[LDA] germanium(II) selenide, freestanding sheet, uniaxial strain ε_xx = +1.5%, x ∥ shortest lattice vector: energy relative to the unstrained structure = 1.205 meV per atom, uniaxial membrane stress (negative in compression) = 0.647 N/m
[WC] Li2PbHfSe4 (Pmm2), at 1 GPa (remark: doubtful): hole effective mass (harmonic mean over directions) = 0.396 m_0
[PBE] Ti2CSi (Pmmn): volume = 13.3 Å³/atom
[PET-OMat-S (machine-learned potential)] Cd2SeTe (P3m1), (0001) in-plane biaxial strain of -1.5%: softest optical mode frequency at q = 0 (negative if unstable) = 29.12 cm-1
[PBE+D3] Sn3GeSe8 (P2/m): formation energy from the elements = -0.26 eV atom⁻¹
[SevenNet-0 (machine-learned potential)] LuPd3 (Pm-3m): formation energy from the elements = -0.94 eV atom⁻¹
[MACE-MPA-0 (machine-learned potential)] MnP-type nickel monosilicide: total energy with respect to the P213 structure = -53.20 meV per atom
[PBE+D3] CuBiSe2 (Pmmn), (010) in-plane biaxial strain of +1.6%: D(E) averaged from about 0.2 eV below to about 0.2 eV above E_F = 0.254 states/eV per atom
[PBE+D3(BJ)] hexagonal close-packed zinc metal, +2% strain applied along the [0001] axis: D(E) averaged from about 0.2 eV below to about 0.2 eV above E_F = 0.186 states/eV per atom, σ_uniaxial (tensile > 0) = 2.267 GPa
[PBE] TiNb2N3 (Immm), +2% strain applied along the [001] axis: volume = 10.5 Å³/atom
[WC] CuAl2O4 (Fd-3m) (remark: doubtful: a missing or small moment may come from starting with too little spin, or none): D(E) averaged from about 0.4 eV below to about 0.4 eV above E_F = 0.730 states/eV per atom, maximum atom-resolved spin moment = 0.000 μB
[revPBE] Lu2ZrN2S2 (P-6m2): electron effective mass m* = 0.55 m_0
[PBE] SmCo9Si4 (I4/mcm): formation energy from the elements = -0.48 eV atom⁻¹
[r2SCAN] CsCl-type CsAu (Pm-3m): volume = 39.1 Å³/atom [observed: volume 38.60 Å³/atom (293 K, diffraction)]
[RPBE] HfWVC3 (P-3m1), 33% unlike-species pairs, P-3m1 ordering (remark: doubtful: it includes the strain energy of another functional's geometry): formation energy from the elements = -0.41 eV atom⁻¹
[rev-vdW-DF2] Hf4S5Te3 (Pm) (remark: doubtful: it includes the strain energy of another functional's geometry): formation energy from the elements = -1.49 eV atom⁻¹